DFT results

| formula | space group | system | functional | remark | volume [Å³ per atom] | measured |
|---|---|---|---|---|---|---|
| gallium(III) nitride | - | (11-20) plane strained biaxially by +2.4% | r2SCAN | - | 11.8 | unstrained GaN (P63mc): volume = 11.52 Å³/atom (diffraction) |
| GeSc2TeS3 | Imm2 | - | PET-OMat-S (machine-learned potential) | - | 23.2 | - |
| yellow-phase caesium lead iodide | - | - | PBEsol | - | 43.8 | volume = 47.46 Å³/atom (295 K, diffraction) |
| Al2SbAs | R3m, rhombohedral | - | PET-OMat-S (machine-learned potential) | - | 26.8 | - |
| Sn2SSe | R-3m, rhombohedral | (10-10) plane strained biaxially by -3% | TPSS | - | 25.2 | - |
| VTiSi4 | F222, orthorhombic | (100) plane strained biaxially by -3.6% | PBE | - | 12.7 | - |
| AlBN2 | P-62m | - | rev-vdW-DF2 | - | 11.1 | - |
| CuNi4La | P-6m2, hexagonal | - | PBE | - | 14.8 | - |
| Pt3Cs2S2Se2 | Fmm2, orthorhombic | uniaxial strain ε = -1.5% along [100] | SevenNet-l3i5 (machine-learned potential) | - | 30.2 | - |
| GeSb2Te4 | R3m | - | rev-vdW-DF2 | - | 31.2 | - |
| In3BN4 | P3m1, trigonal | - | PBEsol | - | 13.1 | - |
| yttrium orthoaluminate | Imma, orthorhombic | (001) plane strained biaxially by -1% | PBEsol | - | 10.0 | unstrained YAlO3 (P63/mmc): volume = 12.34 Å³/atom (diffraction) |
| Sn2GeSi | P3m1 | at 4.5 GPa | GFN1-xTB (tight binding) | - | 26.3 | - |
| ScMg2PO2 | I4/mmm, tetragonal | at a pressure of 8 GPa | SevenNet-0 (machine-learned potential) | - | 13.1 | - |
| MoWSSe3 | P3m1, trigonal | - | PBE+D3(BJ) | - | 19.1 | - |
| ScBN2 | P-6m2 | - | LDA | doubtful: it relaxed to a cell whose proportions differ from the given one's by over 8% | 12.9 | - |
| GeSi2N4 | Cc, monoclinic | (001) plane strained biaxially by +1% | PBEsol | - | 10.4 | - |
| inverse Heusler CoMn2Ge | F-43m, cubic | uniaxial strain ε = +1% along [001] | LDA | - | 11.0 | - |
| cubic cesium lead tribromide | Pm-3m, cubic | uniaxial strain ε = -2.4% along [110] | PBE | - | 43.1 | unstrained CsPbBr3 (Pm-3m): volume = 40.45 Å³/atom (diffraction) |
| SnNiCe | P63/mmc, hexagonal | at a pressure of 0.5 GPa | PET-OMat-S (machine-learned potential) | - | 21.9 | SnNiCe (Pnma) at ambient pressure: volume = 21.77 Å³/atom (diffraction) |
| CdMgS2 | R-3m, rhombohedral | (0001) plane strained biaxially by +1.5% | LDA | - | 18.7 | - |
| ZnCdSSe | P3m1, trigonal | uniaxial strain ε = -3.6% along [0001] | PET-MAD-S 1.6 (machine-learned potential) | - | 23.7 | - |
| PdCo | R-3m, rhombohedral | - | PBE | - | 13.4 | - |
| MoW2NbSe8 | P-6m2, hexagonal | - | rVV10 | - | 21.7 | - |